## monoclinic K₂TlSbO₃ (Cm)
r2SCAN results
atomic volume: 24.1 A^3/atom

## trigonal AsTeI (P3̄m1)
r²SCAN+rVV10 results
atomic volume: 32.1 A^3/atom

## wurtzite-kesterite Cu₂ZnSiS₄
r²SCAN+rVV10 results
atomic volume: 17.7 A^3/atom
lab value: Cu2ZnSiS4 (Pmn21): volume = 18.26 Å³/atom (296 K, diffraction)

## orthorhombic CaMoB₄ (Cmmm)
r2SCAN results
atomic volume: 10.6 A^3/atom

## PdHg (P4/nmm)
r2SCAN results
atomic volume: 18.3 A^3/atom
lab value: PdHg (P4/mmm): volume = 16.91 Å³/atom (diffraction)

## Pt3CuB (R3c)
r2SCAN results
atomic volume: 13.4 A^3/atom

## tetragonal SiP₂ (P4̄2₁m)
r2SCAN results
atomic volume: 21.0 A^3/atom
lab value: SiP2 (Pa-3): volume = 15.28 Å³/atom (diffraction)

## tetragonal Na₃Pd₄P (P4/mmm)
r2SCAN results
atomic volume: 23.0 A^3/atom

## WO2F (P4/mmm)
r²SCAN+rVV10 results
atomic volume: 14.3 A^3/atom

## tetragonal NaBiF₄ (I4₁/a)
r2SCAN results
atomic volume: 14.2 A^3/atom

## tetragonal Hg₄BrF (I4mm)
r²SCAN+rVV10 results
atomic volume: 32.1 A^3/atom

## Sc3Be8P8 (C2/m)
r2SCAN results
atomic volume: 14.8 A^3/atom

## kesterite Na₂ZnSnS₄
r²SCAN+rVV10 results
atomic volume: 23.9 A^3/atom

## rhombohedral CaPbS₂ (R3̄m)
r²SCAN+rVV10 results
atomic volume: 24.7 A^3/atom

## tetragonal Li₄CaN₂ (I4₁/amd)
r2SCAN results
atomic volume: 12.7 A^3/atom

## tetragonal KSrRh₄B₄ (P4/mmm)
PBEsol results
atomic volume: 16.6 A^3/atom

## monoclinic TaVO₅ (Cc)
r2SCAN results
atomic volume: 14.3 A^3/atom
lab value: TaVO5 (Pnma): volume = 16.19 Å³/atom (diffraction)

## Cs2Au2P2S6 (C2/m)
r²SCAN+rVV10 results
atomic volume: 27.1 A^3/atom

## CaAuZn2P2 (P63/mmc)
PBEsol results
atomic volume: 18.8 A^3/atom

## monoclinic Ti₃Te₄ (C2/m)
r²SCAN+rVV10 results
atomic volume: 24.6 A^3/atom

## Zr2CS MAX phase (P63/mmc)
r2SCAN results
atomic volume: 15.5 A^3/atom
lab value: volume = 15.12 Å³/atom (diffraction)

## cubic Th₂RhAu (Fm3̄m)
r2SCAN results
atomic volume: 24.1 A^3/atom

## cubic LiScPtSn (F4̄3m)
r²SCAN+rVV10 results
atomic volume: 16.9 A^3/atom

## BaPtAs (P63/mmc)
r2SCAN results
atomic volume: 26.0 A^3/atom

## tetragonal YTe (P4/nmm)
r2SCAN results
atomic volume: 29.2 A^3/atom
lab value: YTe (Fm-3m): volume = 28.30 Å³/atom (diffraction)

## rhombohedral CsPbF₃
HSE06 results
atomic volume: 22.8 A^3/atom
lab value: volume = 21.84 Å³/atom (diffraction)

## trigonal K₂Pb₂Ge₂O₇ (P3̄)
HSE06 results
atomic volume: 18.0 A^3/atom

## tetragonal Rb₂UTiO₆ (P4mm)
r2SCAN results
atomic volume: 14.5 A^3/atom

## tetragonal ZrCoAl₅ (P4/mmm)
PBEsol results
atomic volume: 15.8 A^3/atom

## CuI (Fm-3m)
r2SCAN results
atomic volume: 23.3 A^3/atom
lab value: CuI (F-43m): volume = 29.08 Å³/atom (diffraction)

## orthorhombic Mg₂In₃Te₅ (Immm)
r²SCAN+rVV10 results
atomic volume: 28.4 A^3/atom

## tetragonal ThBeSi (P4/nmm)
r²SCAN+rVV10 results
atomic volume: 18.7 A^3/atom